crystal, symmetry, case, theory, remark, result, measured
Ga28Al3SbO48, "P1, triclinic", -, HSE06, -, E_form -2.02 eV per atom, -
Lu4Al2O9, P21/c, -, r2SCAN, -, net spin moment 0.00 μB per atom, -
ZnAl2GeN4, I-42m, "neutral N vacancy, N-rich", r2SCAN, -, E_f 4.74 eV, -
CaNi3ZnAl, "P2/m, monoclinic", -, r2SCAN, -, E_form -0.34 eV per atom, -
Ge4SeS3, P-1, Ag on Ge's site, a hydrogen-like model (on r²SCAN+rVV10's band mass), a hydrogen-like estimate, acceptor ionization energy ΔEA from the valence band edge 0.04 eV, -
Li2HfI6, "R-3, rhombohedral", (11-26) slab, r²SCAN+D4, -, surface energy per unit area 0.16 J/m², -
NdCuSb2, P4/nmm, -, r2SCAN, 4f moments left out, net spin moment 0.00 μB per atom, -
Ga3AlN4, "Cm, monoclinic", -, HSE06, -, calculated Eg^dir 3.71 eV; calculated fundamental gap including spin–orbit effects 3.70 eV, "Al0.25Ga0.75N (alloy): optical gap = 4.2 eV (film, nanostructure, 10 K, approximate absorption edge, waveguide layer in GaN quantum dot heterostructure, photoluminescence excitation); Ga3AlN4 (alloy, P63mc): band gap = 3.95 eV (film, 106 nm, 300 K, spectroscopic ellipsometry)"
double perovskite La2MgGeO6, -, (02-21) slab, r²SCAN+rVV10, -, surface energy per unit area 1.70 J/m², -
Dy2Ru2Be, "Immm, orthorhombic", -, r2SCAN, 4f moments left out, net spin moment 0.00 μB per atom, -
Ga2GeO5, "P-1, triclinic", -, DD-RSH-CAM with spin-orbit coupling, -, calculated electronic band gap 6.23 eV, -
Co3Pd, "P63/mmc, hexagonal", -, r2SCAN, -, E_form 0.01 eV per atom, -
Ti2Nb2GaC3, P63/mmc, (0001) surface, r2SCAN, -, surface energy per unit area 2.16 J/m², -
zirconium disilicide (ZrSi2), "Cmcm, orthorhombic", (151) slab, PBEsol, -, surface energy per unit area 1.83 J/m², -
Mg2Cd2TeSe3, "C2, monoclinic", -, HSE06, -, calculated electronic band gap 2.34 eV, -
cinnabar (mercury sulfide), "P3221, trigonal", antimony incorporated on the sulfur sublattice, "r²SCAN+rVV10, against HSE06's band edges", -, "donor level below the CBM 1.67 eV; acceptor ionization energy ΔEA from the valence band edge 1.12 eV; trap depth of the deepest defect level, relative to the nearest band edge 1.09 eV", -
Cd2ZnS3, "Imm2, orthorhombic", -, DD-RSH-CAM with spin-orbit coupling, -, calculated DD-RSH-CAM Eg(min. direct) − Eg(fundamental) 0.00 eV, -
Ce3Zr5O16, "C222, orthorhombic", -, r2SCAN, -, net spin moment 0.00 μB per atom, -
ScFeGe, "P-62m, hexagonal", (11-21) slab, r2SCAN, "on the FeGe side of (11−21), next to Fe and Sc", DFT-r2SCAN reaction barrier for CH4 dissociation from the adsorbed molecular precursor 0.77 eV; kinetic barrier to dissociative adsorption of CH4 gas with the r2SCAN meta-GGA 0.487 eV; r2SCAN final-state (FS) energy of CH4 split into neighbouring adsorbates -1.45 eV; TS energy for CH4 bond scission calculated with the r2SCAN meta-GGA 0.49 eV, -
SrRh3Si2, Imma, -, r2SCAN, -, density 7.61 g cm⁻³; energy above the convex hull of competing phases -65 meV atom⁻¹; cohesive energy of the solid 5.52 eV per atom; DOS at EF 0.34 per eV per atom, -
boron carbide (B4C), "Cm, monoclinic", (201) slab, r2SCAN, may be polar, surface energy per unit area 3.62 J/m², -
Cs3TlBi2, Ibam, -, r²SCAN+rVV10, -, calculated electronic band gap 0.37 eV, -
Ba6La2In4O15, Cc, -, a fit to the RPA's screening (on r²SCAN's bands), -, inverse screening length 1.34 Å⁻¹, -
HfTaVN, "P4/nmm, tetragonal", -, r2SCAN, -, E_form -0.90 eV per atom, -